Computed values

ordered W₀.₅Mo₀.₅Se₂ (Pmmn), +1% uniaxial strain along [010] | PBE+D3(BJ) | distance from Mo to its farthest first-shell neighbor 2.533 Å | average Poisson strain -0.051 %
BeAu4O6 (R-3m) | optB88-vdW | ΔH_f -0.47 eV/atom
CuAlAsBr (I212121), +1.6% biaxial strain in the (001) plane | PET-OMAD-S (machine-learned potential) | E_strain 2.237 meV per atom | mean in-plane normal stress in the tension-positive convention 0.985 GPa
HoP (Fm-3m) | DFT (PBEsol) (remark: not the ground state) | mean density of states in a window of roughly ±0.2 eV centred on E_F 8.278 states/eV per atom | ⟨v_F⟩ 0.297 10⁵ m/s | spin polarization near E_F -97.28 % | largest single-site spin moment (m_max) 3.721 μB [observed: ordered moment = 8.8 μB (NaCl type, for Ho, low temperature, neutron diffraction)]
ordered Zr₀.₅Ti₁.₅Te₂P, nanosheet, +1.5% biaxial strain in its plane | PET-OMat-S (machine-learned potential) | E_strain 4.031 meV per atom | average in-plane stress (tensile positive) 1.765 N/m
Ti₃IrSi₄ (titanium iridium silicide) (Pm), -3% uniaxial strain along [001] | r2SCAN meta-GGA | mean density of states in a window of roughly ±0.2 eV centred on E_F 0.473 states/eV per atom
ReAg₂Cl₆ (rhenium silver chloride) (R3̄) | DFT (PBEsol) (remark: not the ground state) | harmonic average of the effective mass of holes over crystal directions 1.561 m₀ | largest single-site spin moment (m_max) 2.397 μB
MgHgIn4S8 (F-43m), +4.5% biaxial strain in the (110) plane, other dimensions held | r2SCAN meta-GGA | harmonic average of the effective mass of holes over crystal directions 1.052 m₀ | E_strain 43.98 meV per atom | mean in-plane normal stress in the tension-positive convention 6.081 GPa
GeSb₂SeTe₃, nanosheet | DFT (PBEsol) | computed min. direct gap 0.761 eV
Cr₄MnFeB₄ (chromium manganese iron boride) (P4/m), +0.75% uniaxial strain along [001] | DFT (PBEsol) | V/N 8.6 Å³/atom
ordered AlP₀.₅As₀.₅ (P3m1) | DFT (PBE) | harmonic average of the effective mass of holes over crystal directions 0.325 m₀
Hf₂TiSiO₈ (I4̄m2), +2.4% shear strain between [110] and [001] | RPBE | computed band gap 3.89 eV
HfZrSi2O8 (I-4m2), +2% biaxial strain in the (110) plane | DFT (PBEsol) | (110) out-of-plane strain -2.349 %
ZrS₂ (zirconium sulfide) (Pca2₁) | r2SCAN meta-GGA (remark: doubtful: it includes the strain energy of another functional's geometry) | ΔE (vs. P21/c phase) 42.54 meV per atom
AsGaY2N4 (Pm) | DFT (PBEsol) | conduction-band effective mass 2.59 m₀
Nb₂O₅ (niobium oxide) (Pmmn) | DFT (PBEsol) | density 4.533 g cm⁻³ | average nearest-neighbour interatomic distance 1.861 Å | cell parameter a 3.820 Å | lattice constant b 12.89 Å | unit-cell edge length c 3.953 Å | shortest Nb nearest-neighbor distance 1.788 Å [observed: Nb2O5 (phase not stated): density = 4.47 g/cm³]
Ge₃C (P4̄m2) | GFN1-xTB (tight binding) | frequency of the lowest Γ-point optical mode (negative values denote imaginary frequencies) 77.53 cm^-1
MgTiCl₃ (magnesium titanium chloride) (Cmcm) | DFT (PBE) (remark: doubtful) | mean density of states in a window of roughly ±0.2 eV centred on E_F 0.287 states/eV per atom | spin polarization near E_F 84.80 %
Au-Sn compound AuSn₄ (Ccce) | PW91 | computed band gap 0.00 eV
TiSnSe₄ (titanium tin selenide), nanosheet | DFT (PBEsol) | cell parameter a 3.578 Å | lattice constant b 6.519 Å | average nearest-neighbour interatomic distance 2.582 Å | thickness between the outermost atoms 3.151 Å | shortest bond length from Sn to its first coordination sphere 2.688 Å | distance from Sn to its farthest first-shell neighbor 2.733 Å
open-framework Si (Si24) | DFT (PBEsol) | cell parameter a 3.825 Å | lattice constant b 10.70 Å | unit-cell edge length c 12.65 Å | density 2.163 g cm⁻³ | average nearest-neighbour interatomic distance 2.339 Å [observed: a = 3.815, b = 10.684, c = 12.628 Å (single crystal, 100 K, single-crystal X-ray diffraction, on the paper's own axes), density = 2.163 g/cm³ (Si24)]
Hf₂ZrC₂N (P3m1), +2.4% biaxial strain in the (0001) plane | DFT (PBE) | cell parameter a 3.356 Å | unit-cell edge length c 7.929 Å | density 10.44 g cm⁻³ | average nearest-neighbour interatomic distance 2.324 Å | shortest bond length from C to its first coordination sphere 2.301 Å | distance from C to its farthest first-shell neighbor 2.368 Å
Ag-Cu-Al compound Ag₂Cu₂Al (R3m), +1.6% biaxial strain in the (0001) plane, other dimensions held | DFT (PBE) | mean density of states in a window of roughly ±0.2 eV centred on E_F 0.300 states/eV per atom
ordered Ge₀.₂₅Si₀.₇₅O₂ (C2/m), +2% uniaxial strain along [001], other dimensions held | HSE06 hybrid DFT | computed band gap 5.59 eV